Compound; Symmetry; System; Theory; Remark; Result; measured
tetragonal Hf4FePt; P4/mcc; O_i^0, supercell size: 24 atoms; HSE06; -; density of states within about 0.4 eV of the Fermi level 0.637 states/eV per atom; -
Cd3Zn3S2Se4; P3m1; neutral Cd-on-Zn antisite (next to 3 S and 1 Se), 48-atom cell, from the pure elements; r²SCAN; -; defect formation energy -0.01 eV; -
Ba2ScTaO6; Amm2; neutral Ta interstitial, 30-atom cell, from the pure elements; GGA-PBEsol; -; defect formation energy 6.06 eV; -
Sc4SeS2; R-3m; neutral Sc vacancy (3-fold site), 28-atom cell; HSE06; -; density of states within about 0.4 eV of the Fermi level 0.444 states/eV per atom; -
Ba2TiNbO6; P4/mmm; neutral Nb interstitial, 30-atom cell; optB88-vdW; -; density of states within about 0.4 eV of the Fermi level 0.312 states/eV per atom; -
triclinic RhCo3Ag2; P1; -; r²SCAN; -; volume 13.7 Å³ per atom; -
tetragonal ordered ZrPdCuGa0.5Al0.5; P-4m2; Pd_Cu^0, supercell size: 32 atoms; GGA-PBEsol; -; density of states within about 0.4 eV of the Fermi level 0.439 states/eV per atom; -
monoclinic ZrS2I2; C2/m; -; rVV10; -; energy of formation -1.22 eV per atom; -
In4Sn3O12; P1; Hg substituting for In (site 3 of 4), 1 in 8; HISS; doubtful: the cell isn't fully relaxed; "computed widest gap near the Fermi level 2.130 eV; computed gap between filled and empty levels 2.130 eV; net spin moment of the cell 1 μB; largest spin moment on one atom 0.309 μB"; In4Sn3O12 (alloy, R-3): optical gap 3.8 eV (film, UV absorption edge)
(110)-oriented tetragonal RuIr2Co surface; P4/mmm; 3.8 Å thick; r²SCAN; doubtful: the cells may be in different spin or electronic states, so their differences needn't come from the stated change; net moment 0.95 μB per atom; -
tetragonal UCoGa5; P4/mmm; U_Co^0, 28-atom cell, chemical potentials of the pure elements; r²SCAN; doubtful: it includes the strain energy of another functional's geometry; defect formation energy 3.87 eV; -
Mn2CoAl; F-43m; Cu substituting for Co, 12.5% Cu; r2SCANh; -; "computed gap between filled and empty levels 0.000 eV; net spin moment of the cell 66 μB; largest spin moment on one atom 3.801 μB"; -
rhombohedral CsCrTe2; R-3m; -; r²SCAN; -; net moment 0.75 μB per atom; -
(11-20)-oriented rhombohedral BaSrPdAl surface; R3m; 11.0 Å thick; r2SCAN+D3(BJ); -; surface energy 0.66 J/m²; -
RbAgO2; C2/c; (100) surface, 6.5 Å film; vdW-DF-C09; -; ionization potential 2.77 eV; -
(11-20)-oriented rhombohedral SrIrCuZn surface; R3m; 4.3 Å thick; optB88-vdW; -; density of states within about 0.2 eV of the Fermi level 0.533 states/eV per atom; -